Calculated properties

r2SCAN meta-GGA predicts that the (001) surface of LaRhS3 (Pnma) has a specific surface energy of 0.89 J m-2.

r2SCAN meta-GGA predicts that RbVO3 (Pbcm) has an E_form of -2.55 eV/atom.

r²SCAN+U gives SrMn2F6 (P-31m, #162) an average volume per atom of 15.3 Å^3/atom.

r2SCAN meta-GGA predicts that Cu in an interstitial position in Zr2AlN MAX phase has an E_bind (single Cu interstitial) of 0.42 eV, a volume occupied by a single inserted Cu atom of 5.5 Å3 and a net cell magnetic moment change ΔM for one added Cu atom of 0.00 Bohr magnetons.

In the lab, ZnTe (F-43m) shows a surface energy of 0.56 J/m² ((110) face, fracture energy, fracture experiments). r²SCAN+rVV10 predicts that a ZnTe(10-10) slab (P6_422, #181) has a specific surface energy of 0.41 J m-2.

r²SCAN+U gives MgNiGeO4 (Pnma, #62) a computed band gap of 3.22 eV.

r2SCAN meta-GGA predicts that Hf3Al4C6 (R-3m, #166) has a surface energy of the easiest face's energetically favored termination at the upper limit of the C chemical potential of 1.17 J m-2 and a work function Φ for the most stable facet and termination at the C-rich limit of 4.15 eV.

HSE06 hybrid DFT predicts that Ba3CdNb2O9 (P-3m1, #164) has a computed band gap of 4.49 eV.

r2SCAN meta-GGA predicts that a Gd24InGa7O48(11-1) slab (Cm, #8) (remark: may be polar) has a specific surface energy of 1.31 J m-2.

r2SCAN meta-GGA predicts that a NdMg5Ni(130) slab (Cmcm, #63) (no spin) has a specific surface energy of 0.87 J m-2.

r²SCAN+rVV10 gives Rb3OCl (Pnma, #62) an average volume per atom of 28.5 Å^3/atom.

HSE06 hybrid DFT gives Sr3CaSi2O8 (C2/c, #15) a computed band gap of 6.34 eV.

r2SCAN meta-GGA gives CaFe2O6 (P-31m, #162) a largest atomic magnetic moment of 2.30 Bohr magnetons, a μ_0M_s of 0.00 T and an energy change from FM to the most stable non-FM ordering of -81 meV per magnetic atom.

an optimally tuned hybrid with spin-orbit coupling gives CuCd2GaSe4 (I-42m, #121) a computed band gap of 1.59 eV.

the study of adsorption in BEEF-vdW (on RPBE's structures) gives a stannite Cu2CdSnTe4(102) slab (slab: large) a σ_BEEF-vdW(ΔE_ads(S)) of 0.09 eV.

r²SCAN+rVV10 predicts that Mg3Pd4In2 (R-3m, #166) has a G-modulus of 48 GPa and a Young's modulus E of 125 GPa.

the study of a defect (r²SCAN, against HSE06's band edges) predicts that F in an interstitial position in SnGe2O6 (C2/c, #15) has an E_f(defect) at EF = (EV + EC)/2 for the most favorable chemical potentials of 2.02 eV and a midgap interstitial formation energy E_form relative to the elemental phase of -0.40 eV.

G0W0@r²SCAN (with r²SCAN's spin-orbit coupling added) predicts that MgZn2Se3 (Cc) has a computed min. direct gap (G0W0, incl. SOC) of 3.15 eV and a computed difference between the direct and fundamental band gaps (G0W0+SOC) of 0.00 eV.

r2SCAN meta-GGA predicts that a wurtzite-stannite Cu2MnGeSe4(210) slab (slab: large) has a r²SCAN adsorption energy of N of 2.01 eV.

r2SCAN meta-GGA gives NaPd2S3 (P-3m1, #164) a compression modulus of 35 GPa.

r2SCAN meta-GGA gives CsWF7 (Pa-3, #205) a ρ of 4.97 g/cc, an energy above the convex hull of competing phases of -96 meV/atom and a cohesive energy (E_coh) of 4.67 eV/atom.

In experiments on SiO2 (P3121), the volume is 12.57 Å³/atom (diffraction). r2SCAN meta-GGA predicts that α-quartz SiO2 (P3_121, #152) has an average volume per atom of 12.7 Å^3/atom.

r2SCAN meta-GGA predicts that a beta-BaB4O7(101) slab has a specific surface energy of 0.64 J m-2.

r²SCAN+U gives BaCrTeO6 (C2, #5) a compression modulus of 99 GPa.